Al3B2Sb5 (No. 119) was studied in PET-MAD-S 1.6+D3(BJ) (machine-learned potential), where its volume equals 24 Å³/atom.
AlGaHf6 (No. 187) was studied in DFT (PBEsol), where its volume equals 20 Å³/atom.
Within r2SCAN meta-GGA, Tl2PBi (No. 122) is found to have a volume of 34 Å³/atom.
Within HSE06+D3, C14H14N4O6 (No. 2) (under 0.5 GPa) is found to have a volume of 9 Å³/atom. Measurements on C14H14N4O6 (P-1) at ambient pressure find a volume of 9.12 Å³/atom (100 K, diffraction).
Within DFT (PBEsol), Tl2LiGaF6 (Fm-3m) is found to have a volume of 14 Å³/atom.
Hf5Ge3 (P63/mcm) was studied in DFT (PBEsol), where its volume equals 19 Å³/atom.
Al4Cu2MoNb (No. 21) was studied in r2SCAN meta-GGA, where its volume equals 15 Å³/atom.
SnSi7C2Ge6 (No. 160) ((0001)-plane biaxial strain: -1.6%) was studied in r2SCAN meta-GGA, where its volume equals 19 Å³/atom.
Within HSE06 hybrid DFT, Hg3Zn2Se5 (Cm) is found to have a volume of 27 Å³/atom.
ZrAu3NaSe2S2 (No. 35) was studied in PET-MAD-S 1.6+D3(BJ) (machine-learned potential), where its volume equals 25 Å³/atom.
Within DFT (PBEsol), Cu4Pt5Rh (No. 123) is found to have a volume of 13 Å³/atom.
Within HSE06 hybrid DFT, TiRu4Nb3 (No. 139) is found to have a volume of 15 Å³/atom.
AlBaGeH (No. 156) (uniaxial strain ∥ [0001]: +0.5%) was studied in DFT (PBEsol), where its volume equals 21 Å³/atom. As measured, unstrained AlBaGeH (P3m1) has a volume of 21.32 Å³/atom (300 K, diffraction).
Ge2N2O (Cmc21) (-1% uniaxial strain along [010]) was studied in DFT (PBEsol), where its volume equals 14 Å³/atom. In experiments on unstrained Ge2N2O (Cmc21), the volume is 13.68 Å³/atom (diffraction).
grattarolaite (Fe3PO7) (R3m) was studied in r2SCAN meta-GGA (remark: not the ground state), where its volume equals 12 Å³/atom. As measured, it has a volume of 11.54 Å³/atom (diffraction).
Within PET-OMat-S (machine-learned potential), Hf2ZrPd4Ge2Si2 (Immm) is found to have a volume of 17 Å³/atom.
Gd3CaSe4 (No. 65) was studied in r2SCAN meta-GGA (remark: not the ground state), where its volume equals 25 Å³/atom.
Al4CuCoTi2 (No. 166) was studied in r2SCAN meta-GGA, where its volume equals 14 Å³/atom.
TaAlSr2O6 (No. 123) (initial symmetry P4/mmm, configuration 1) was studied in DFT (PBEsol), where its volume equals 12 Å³/atom.
NaS (No. 64) was studied in DFT (PBEsol), where its volume equals 22 Å³/atom. As measured, NaS (R-3m) has a volume of 26.23 Å³/atom (diffraction).
Within r2SCAN meta-GGA, Co21Mn2B6 (No. 225) (remark: doubtful) is found to have a volume of 10 Å³/atom.
Within r2SCAN meta-GGA, SrAl6 (P4/mmm) is found to have a volume of 22 Å³/atom.
Within vdW-DF-cx, BiIn2LaTe4 (No. 10) is found to have a volume of 35 Å³/atom.
Within PET-OMat-S (machine-learned potential), PdPt2Ca3Sr (No. 166) (ordered R-3m structure with 25% unlike-atom pairs) is found to have a volume of 26 Å³/atom.
Within r2SCAN meta-GGA, Zn4HfSc3 (No. 123) is found to have a volume of 18 Å³/atom.
Within PET-OMAD-S (machine-learned potential), Al3NiPt2Hf3 (No. 189) (uniaxial strain ∥ [0001]: +2.4%) is found to have a volume of 17 Å³/atom.
Within rev-vdW-DF2, GaIn2Se2S (No. 156) (under 0.5 GPa) is found to have a volume of 27 Å³/atom.
CoMnGe (No. 107) was studied in DFT (PBEsol), where its volume equals 12 Å³/atom.
moganite (SiO2) (C2/c) was studied in PET-MAD-S 1.6 (machine-learned potential), where its volume equals 13 Å³/atom. In experiments on it, the volume is 12.67 Å³/atom (298 K, diffraction).
Fr9SbP2 (Immm) was studied in DFT (PBEsol), where its volume equals 45 Å³/atom.
Zr2HfCu2S8 (No. 12) was studied in r2SCAN meta-GGA, where its volume equals 20 Å³/atom.
YBO3 (No. 167) was studied in rSCAN, where its volume equals 12 Å³/atom. As measured, YBO3 (Cmcm) has a volume of 10.89 Å³/atom (diffraction).